First-principles data

According to r2SCAN+rVV10, Cu3Au-type MnPt<sub>3</sub> (biaxially strained by +1.6% in the (110) plane) has a magnetization M of 1.16 μB per atom. In the lab, unstrained MnPt3 (Pm-3m) shows a saturation moment per atom of 1.01 μB. According to r2SCAN meta-GGA, rhombohedral CsLaTe<sub>2</sub> in No. 160 has a total (electronic + ionic) dielectric constant of 11.7.